Simulation summary

| Crystal | Space group | System | Functional | Average volume per atom [Å³ per atom] | observed |
|---|---|---|---|---|---|
| CoNiCuGa$_2$ | P3m1, No. 156 | - | LAK | 13.7 | - |
| LaBi$_2$O$_4$Br | P4/mmm, No. 123 | uniaxial strain ∥ [100]: -0.8% | PET-OMAD-S (machine-learned potential) | 18.1 | - |
| MoC (molybdenum monocarbide) | Cmcm, No. 63 | at 4 gigapascals | hybrid DFT (HSE06) | 10.7 | - |
| SnPtS$_2$Se$_2$ | P$\bar{6}$m2, No. 187 | - | r²SCAN+rVV10 | 21.9 | - |
| LiSrP | P-6m2 | -1.2% biaxial strain in the (11-20) plane | DFT (LDA) | 20.7 | - |
| Sr4Br3Cl5 | Pm | - | DFT (r2SCAN) | 32.2 | - |
| V$_4$InGeN$_2$ | P$\bar{6}$m2, No. 187 | - | PET-OMat-S (machine-learned potential) | 12.6 | - |
| CaC$_2$ (calcium acetylide) | P4$_2$/mnm, No. 136 | - | PET-OMAD-S (machine-learned potential) | 16.9 | CaC2 (P-1): volume 16.32 Å³/atom (diffraction) |
| Sr$_2$AgZn | Amm2, No. 38 | - | r²SCAN+D3(BJ) | 30.8 | - |
| Al$_4$BAs$_4$Sb | R3m, No. 160 | - | DFT (r2SCAN) | 22.4 | - |
| Mg3Zn2Se2Te3 | R3m | +2% biaxial strain in the (10-10) plane | DFT (r2SCAN) | 29.5 | - |
| KNaCd2BiAs | Imm2 | - | PET-OMat-S (machine-learned potential) | 30.6 | - |
| Ti$_2$NbAu | Fm$\bar{3}$m, No. 225 | - | OFR2 | 16.3 | - |
| NbTe | P63/mmc | - | DFT (LDA) | 20.5 | - |
| MgScCu$_2$ | Immm, No. 71 | - | HSE12s | 16.7 | - |
| CuAl$_2$PSe$_2$ | I$\bar{4}$m2, No. 119 | - | PET-OMat-S (machine-learned potential) | 21.7 | - |